DFT results

Crystal; Symmetry; System; Theory; Calculated band gap [eV]; expt.
indium niobate (InNbO4); P-4m2, tetragonal; -; MS2; 2.3; -
orthorhombic NaTaO3; Pnma; -1% uniaxial strain along [001]; HSE06@PBE; 4.4; unstrained NaTaO3 (orthorhombic, Pnma): band gap 4.1 eV (direct)
HfTiSi2O8; I-4m2; +2.4% biaxial strain in the (001) plane, other dimensions held; HSEsol; 3.8; -
Ga1 In4 Sb5; R3m, rhombohedral; -; rSCAN; 0.0; Ga0.2In0.8Sb (alloy, F-43m): band gap 0.23 eV (polycrystal, 300 K, electrical and optical)
hexagonal boron nitride; -; -1.6% uniaxial strain along [11-20]; HSE06@PBE; 4.8; unstrained BN (hexagonal, P63/mmc): band gap 6.4 eV (approximate)
Sn1 Te4 Zr1; Cmmm, orthorhombic; -; DFT-HSE06; 0.0; -
In2Al2As2SbP; P1; -; HSE06@PBE; 0.9; -
Ca3 O1 Si1; Imma, orthorhombic; +2% biaxial strain in the (001) plane; HSE06@PBE; 0.8; unstrained Ca3 O1 Si1 (Imma): band gap 0.87 eV (powder, diffuse reflectance)
HfZrO4; P21/m; -; HSE06@PBE; 6.3; -
rubidium pertechnetate (RbTcO4); I41/a, tetragonal; at 3 GPa; DFT-HSE06; 4.8; -
Cr1 Mo3 N2; C2/m, monoclinic; -; DFT-PBEsol; 0.0; -
PbCl2; Fm-3m; -3% uniaxial strain along [110]; DFT-PBEsol; 3.2; unstrained PbCl2 (orthorhombic, Pnma): band gap 4.86 eV (5 K, from n=1 and n=2 excitons, assumed hydrogenic, exciton series)
alpha-cristobalite-like carbon dioxide; -; -; DFT-PBEsol; 6.5; -
cuprous oxide (Cu2O); Pn-3m, cubic; -; revPBE; 0.6; band gap 2.17 eV (0 K)
Co2 Ta1 Ti1; P4/mmm, tetragonal; -; r²SCAN+rVV10; 0.0; -
NbC; F-43m; at 10 GPa; WC; 0.0; NbC (phase not stated) at ambient pressure: band gap 0 eV (a metal, no gap)
AsPN2Cl4; Cm; -; DFT (LDA); 2.6; -
Zn3NCl3; Pm-3m; -; PW91+U; 0.2; -
Cd1 Te4 Zn3; Cm, monoclinic; -1.5% biaxial strain in the (001) plane; WC; 1.0; -
scandium niobate (ScNbO4); P-4m2, tetragonal; -; GW (G₀W₀@PBE); 2.9; ScNbO4 (monoclinic wolframite-type, P2/c): band gap 4.8 eV (powder, UV-vis diffuse reflectance)
Ca2Mg4AsBi3; Cm; -1.2% uniaxial strain along [001]; SCAN; 0.7; -
KYTi2O6; Cm; on the lattice of KLaTi2O6; DFT-HSE06; 3.7; -
zirconia (ZrO2); P42/nmc, tetragonal; +3% uniaxial strain along [001], other dimensions held; HSE06@PBE; 6.2; unstrained ZrO2 (tetragonal, P42/nmc): band gap 5.8 eV
alpha-silicon nitride; -; +1% biaxial strain in the (0001) plane; DFT-r2SCAN; 5.1; unstrained Si3N4 (P31c): optical gap 5.6 eV (powder, diffuse reflectance edge)